DFT results

Q: What does PBE give for Sr2FeO3F (space group P4/nmm) (+1% (001) biaxial strain, out-of-plane dimension fixed)?
A: The largest spin moment on one atom is 3.509 μB and the mean in-plane stress, positive in tension is 2.286 GPa.

Task: estimate the LAK result for Sr2ZrSnO6 (space group I4/m).
Answer: mean electron effective mass 0.55 m_e

Q: What does LAK give for PbFCl-type PbFI?
A: The volume is 28 Å³/atom.
As measured, it has a volume of 26.33 Å³/atom (293 K, diffraction).

Task: estimate the PBEsol result for Y3InC (space group Pm-3m).
Answer: lowest optical phonon at the zone centre (negative if imaginary) 99.86 cm⁻¹

Q: What does PW91 give for SrCaZr2O6 (space group P4/mmm) (remark: doubtful)?
A: The hole mass (harmonic mean over directions) is 1.272 m_e.

Task: estimate the PBE result for Mg3Zn3S5Se (space group P3m1) (-2.25% uniaxial strain along [11-20]).
Answer: hole mass (harmonic mean over directions) 0.439 m_e, energy relative to the unstrained cell 2.589 meV/atom and uniaxial stress, positive in tension -1.607 GPa

Q: What does r2SCAN give for PtCu4 (space group R-3m) (+1.5% biaxial strain in the (0001) plane)?
A: The strain normal to the (0001) plane is -1.234 %.

Task: estimate the PBE result for CsLaZr2O6 (space group Amm2) (uniaxial [010] strain of -3%).
Answer: longest distance from Cs to its first shell of neighbours 3.717 Å and mean transverse strain 0.766 %

Q: What does PET-OMAD-S+D3(BJ) (machine-learned potential) give for tungsten disulfide (WS2) (space group P63/mmc) (uniaxial [11-20] strain of -1%)?
A: The lowest optical phonon at the zone centre (negative if imaginary) is 33.63 cm⁻¹.

Q: What does PBE0@PBE give for MoSeTe (space group R3m)?
A: The calculated band gap is 1.6 eV.

Q: What does PBE give for pyrochlore cadmium pyrotantalate (remark: doubtful: it includes the strain energy of another functional's geometry)?
A: The formation energy is -2.3 eV/atom.

Q: What does HSE06 give for Zn5S3SeTe (space group Imm2) (-0.5% biaxial strain in the (001) plane)?
A: The calculated smallest direct gap is 2.186 eV.

Q: What does PET-OMat-S (machine-learned potential) give for Co2Si-type dinickel germanide (biaxially strained by -3% in the (100) plane)?
A: The volume is 12 Å³/atom.

Q: What does revPBE give for cubic barium zirconate (space group Pm-3m)?
A: The mean electron effective mass is 0.51 m_e.

Task: estimate the HSE06 result for potassium bismuthide (K3Bi) (space group Fm-3m) (external pressure of 2 GPa).
Answer: calculated smallest direct gap 1.288 eV

Q: What does PBE give for zinc-blende aluminum phosphide (space group F-43m) (biaxially strained by -1.2% in the (110) plane)?
A: The lowest optical phonon at the zone centre (negative if imaginary) is 433.8 cm⁻¹.

Task: estimate the PBE result for CdZnO2 (space group R3m).
Answer: bulk modulus 104 GPa

Task: estimate the PBEsol result for RbGeBrI2 (space group Cm) (uniaxial [001] strain of +1.2%).
Answer: mean electron effective mass 0.26 m_e

Q: What does PBEsol give for GeZrO3 (space group Pm-3m)?
A: The volume is 14 Å³/atom.

Task: estimate the SevenNet-l3i5+D3(BJ) (machine-learned potential) result for Mg4CaO5 (space group Immm).
Answer: lowest optical phonon at the zone centre (negative if imaginary) 137.8 cm⁻¹

Q: What does PBE give for NbSbO5 (space group Cc) (biaxially strained by -2.4% in the (001) plane)?
A: The longest distance from Sb to its first shell of neighbours is 2.071 Å and the strain normal to the (001) plane is 1.823 %.

Task: estimate the PBE result for ScInN2 (space group R-3m) (uniaxial [0001] strain of +1.5%, laterally clamped) (remark: without LO-TO splitting).
Answer: highest zone-center phonon frequency 554 cm-1

Task: estimate the PBEsol+D3 result for CdZnS2 (space group P3m1).
Answer: volume 21 Å³/atom

Task: estimate the PBEsol result for InAlN2 (space group P3m1).
Answer: mean electron effective mass 0.14 m_e